First-principles data

| Crystal | Symmetry | System | Method | Remark | Result | experiment |
|---|---|---|---|---|---|---|
| Ta3VO10 | Pm | -3% uniaxial strain along [010], other dimensions held | DFT (PBE) | doubtful: the cells may differ in a second way, such as a distortion that only some of them made, so their differences needn't come from the stated change | average nearest-neighbour interatomic distance 1.845 Å; minimum first-shell coordination distance d_min of O 1.606 Å; distance from O to its farthest first-shell neighbor 2.222 Å | - |
| La2LuAl3Se9 | Cmmm | at 6 GPa | r2SCAN meta-GGA | doubtful | electronic DOS in a window of about ±0.4 eV centered on the Fermi energy 0.097 states/eV per atom | - |
| Al3BP2As2 | Pmm2 | - | DFT (PBEsol) | - | atomic volume 19.2 Å3/atom | - |
| NiSi (nickel monosilicide) | Pm-3m | on the lattice of NiAl | DFT (PBE) | - | incompressibility 131 GPa | unstrained NiSi (Pnma): bulk modulus = 165 GPa (powder, 300 K, synchrotron X-ray diffraction in a diamond anvil cell) |
| SnGeSi2O8 | Cmm2 | +2.4% uniaxial strain along [100] | DFT (PBEsol) | - | theoretical electronic band gap 2.27 eV | - |
| Mn (manganese metal) | P4_132 | - | DFT (PBEsol) | - | atomic volume 10.6 Å3/atom | Mn (I-43m): volume = 12.21 Å³/atom (298 K, diffraction) |
| ScFeO3 | R3c | - | r2SCAN+rVV10 | - | net magnetization 0.96 μB/atom | - |
| rutile nickel(II) fluoride | - | +1.6% biaxial strain in the (001) plane, other dimensions held | r2SCAN meta-GGA | - | theoretical electronic band gap 3.00 eV | unstrained NiF2 (P42/mnm): band gap = 9.0 eV |
| GeSi3O8 | Cmmm | +3% biaxial strain in the (001) plane | DFT (PBEsol) | - | atomic volume 8.6 Å3/atom | - |
| Cs (cesium) | Im-3m | - | vdW-DF | - | elastic modulus C44 4.66 GPa; Poisson's ratio (Hill) 0.351 | C44 = 1.5 GPa (bcc, 298 K), Poisson's ratio = 0.295 (bcc, 298 K) |
| ZnCd3Te4 | P-43m | -2.4% uniaxial strain along [110] | DFT-LDA | - | atomic volume 31.2 Å3/atom | - |
| BaPbZr2O6 | Pmm2 | +3% biaxial strain in the (001) plane | HSE06@PBE | - | theoretical lowest direct band-gap energy E_dir 4.595 eV | - |
| Pb3TiZr2O9 | Cmmm | at 12 GPa | r2SCAN meta-GGA | - | theoretical electronic band gap 2.98 eV | - |
| Fe2CoPt | Pmm2 | - | MACE-MPA-0 (machine-learned potential) | doubtful: it relaxed to a cell whose proportions differ from the given one's by over 8% | shear modulus (VRH average) 64.08 GPa; E_VRH 172.9 GPa; Poisson's ratio (Hill) 0.349; longitudinal sound velocity vl (polycrystalline) 4.845 km s⁻¹; transverse wave speed cT in a polycrystalline solid 2.334 km s⁻¹; elastic-constant Debye temperature TD 333.0 K | - |
| SrFeO2 | P4/mmm | - | DFT (PBEsol) | - | atomic volume 13.3 Å3/atom | volume = 13.84 Å³/atom (diffraction) |
| Sr2ZrTiO6 | Fm-3m | - | r2SCAN meta-GGA | - | atomic volume 13.0 Å3/atom | - |
| TaNb3P4 | C2 | -1.5% biaxial strain in the (001) plane | r2SCAN+D3(BJ)-ATM | - | strain energy Es 10.78 meV atom⁻¹; average in-plane normal stress (+ tensile, − compressive) -7.457 GPa | - |
| Pb5CdS4Se2 | C2/m | - | SevenNet-l3i5 (machine-learned potential) | - | incompressibility 45 GPa | - |
| GeHf2N4 | P2_1/m | - | PET-OMat-S (machine-learned potential) | - | lowest Γ-point phonon frequency excluding acoustic modes (imaginary reported as negative) -131.4 cm⁻¹ | - |
| Sc4InN5 | R-3m | -0.75% biaxial strain in the (0001) plane | PET-OMAD-S (machine-learned potential) | - | atomic volume 11.3 Å3/atom | - |
| HfO2 | Pca21 | +4.5% shear strain between [100] and [010] | PBE0@PBE | - | theoretical lowest direct band-gap energy E_dir 7.256 eV | unstrained HfO2 (monoclinic, P21/c): smallest direct gap = 5.61 eV (powder, 300 K, diffuse reflectance) |
| GeSiO4 | C2/c | - | HSE06@PBE | - | theoretical lowest direct band-gap energy E_dir 6.088 eV | - |
| W4S5Te3 | Pm | at 4 GPa | DFT-LDA | - | electron effective mass m* 0.43 m₀ | - |
| Sr2HfZrN4 | C2/m | - | DFT (PBEsol) | - | unit-cell parameter a 11.90 Å; unit-cell parameter b 3.334 Å; c-axis lattice parameter 5.775 Å; mass density 7.362 g/cc; average nearest-neighbour interatomic distance 2.335 Å; interaxial angle β in the conventional cell 99.31 ° | - |
| Au2O3Cl | R-3m | - | SevenNet-0 (machine-learned potential) | without LO-TO splitting | top zone-centre optical mode 512 cm⁻¹ | - |
| Si5C3 | Pm | +2% uniaxial strain along [100], other dimensions held | rev-vdW-DF2 | - | electronic DOS in a window of about ±0.2 eV centered on the Fermi energy 0.131 states/eV per atom; strain energy Es 5.037 meV atom⁻¹; σ (uniaxial, tension positive) 6.106 GPa | - |
| LiNi3Cu3Sn | Amm2 | -1.6% biaxial strain in the (100) plane | r2SCAN meta-GGA | - | theoretical electronic band gap 0.00 eV | - |
| Ba2Sc2MnO6 | I4/mmm | - | DFT (PBE) | doubtful: it includes the strain energy of another functional's geometry | enthalpy of formation -2.64 eV/atom | - |
| Co2Au2In3Al3 | Pm | +2.4% biaxial strain in the (001) plane, other dimensions held | DFT-LDA | doubtful | electronic DOS in a window of about ±0.2 eV centered on the Fermi energy 0.363 states/eV per atom | - |
| GdAgOSe | I4_1md | - | DFT (PBEsol) | - | highest spin moment of any atom 6.754 μB | - |
| CsCl-type MnPd | - | - | DFT-LDA | not the ground state | net magnetization 2.14 μB/atom | - |
| PbTiO3 | P4mm | +3.6% biaxial strain in the (100) plane, other dimensions held | DFT-LDA | - | theoretical lowest direct band-gap energy E_dir 2.045 eV | - |